NaAgF4 (010) surface (space group Cmc2_1) | r2SCAN+D3 (remark: the crystal distorts in a learned potential) | ionisation potential from a semi-local functional: 9.07 eV | electron affinity (semilocal DFT): 7.04 eV
TlIn2O3(OH)3 (010) surface (space group Pmn2_1) | r2SCAN+rVV10 | ionisation potential from a semi-local functional: 7.32 eV | electron affinity (semilocal DFT): 5.62 eV
Na3YIn2S6 (space group C2/m), (131) surface, against: water | r²SCAN | ionisation potential from a semi-local functional: 5.71 eV | electron affinity (semilocal DFT): 3.17 eV
CaHg2Cd2O4(OH)F (space group C2/m), (001) surface | r2SCAN+rVV10 | ionisation potential from a semi-local functional: 6.73 eV | electron affinity (semilocal DFT): 5.29 eV
Ac2Se3 (001) surface (space group I-42d) | r²SCAN | ionisation potential from a semi-local functional: 4.71 eV | electron affinity (semilocal DFT): 2.38 eV
Cs3LiAg2TeS2 (space group P21/m), (001) surface | r2SCAN+rVV10 | ionisation potential from a semi-local functional: 1.50 eV | electron affinity (semilocal DFT): -0.22 eV
TiV(PO4)3 (01-12) surface (space group R-3) | r2SCAN+U+rVV10 | ionisation potential from a semi-local functional: 9.31 eV | electron affinity (semilocal DFT): 7.46 eV
InAl2P3 (space group Cmc21), (110) surface, against: GaAs | r²SCAN | ionisation potential from a semi-local functional: 5.66 eV | electron affinity (semilocal DFT): 3.53 eV
Ca2BeGeSiO7 (space group P21), (10-1) surface | r2SCAN+rVV10 (remark: about 0.7 eV more on a face of like energy) | ionisation potential from a semi-local functional: 6.99 eV | electron affinity (semilocal DFT): 1.99 eV
RbBa2PBr2 (10-10) surface (space group P6_3/mmc) | r²SCAN | ionisation potential from a semi-local functional: 2.43 eV | electron affinity (semilocal DFT): 0.69 eV
NaAlTe2 (space group I4/mcm), (110) surface | r2SCAN+rVV10 (remark: about 1.7 eV more on a face of like energy) | ionisation potential from a semi-local functional: 4.08 eV | electron affinity (semilocal DFT): 2.35 eV
rutile (titanium(IV) oxide), (110) surface | r2SCAN+rVV10 | ionisation potential from a semi-local functional: 7.56 eV | electron affinity (semilocal DFT): 5.34 eV; vs observed: ionisation energy 8 eV ((110) face); TiO2 (rutile, P42/mnm): electron affinity 3.9 eV (approximate)
InBrCl2 (space group C2/m), (001) surface | r2SCAN+rVV10 | ionisation potential from a semi-local functional: 7.92 eV | electron affinity (semilocal DFT): 4.34 eV
Cs2MgGeS4 (100) surface (space group P4_2/nnm) | r2SCAN+rVV10 | ionisation potential from a semi-local functional: 4.29 eV | electron affinity (semilocal DFT): 2.40 eV
Cs3AsSe3 (space group P213), (100) surface | r2SCAN+rVV10 | ionisation potential from a semi-local functional: 3.87 eV | electron affinity (semilocal DFT): 1.57 eV
CrGeO5 (001) surface (space group P4/n) | r2SCAN+rVV10 | ionisation potential from a semi-local functional: 8.34 eV | electron affinity (semilocal DFT): 7.25 eV